When NiSi (Pnma) is measured, the volume is 12.10 Å³/atom (diffraction). We ran MACE-MPA-0 (machine-learned potential) on B31 NiSi and found that its V/N is 12.1 Å³ per atom.

We ran DFT-r2SCAN on InGa4N2As3 (space group R3m) (at 3 GPa) (remark: without LO-TO splitting) and found that its highest optical phonon frequency at Γ is 631 cm⁻¹.

We ran DFT-PBEsol on Sn4S7O (space group P1) and found that its orientationally averaged effective hole mass (harmonic average) is 0.816 m_0, its shear modulus (VRH average) is 8.65 GPa, its polycrystalline Young's modulus (Hill) is 21.19 GPa, its ν_VRH is 0.224 and its longitudinal acoustic velocity (polycrystalline average) is 2.541 km/s.

We ran DFT-PBEsol on LaFe2P2 (space group I4/mmm) (at 6 GPa) and found that its lowest q = 0 optical phonon frequency ν_opt (minus sign if imaginary) is 150.3 cm⁻¹.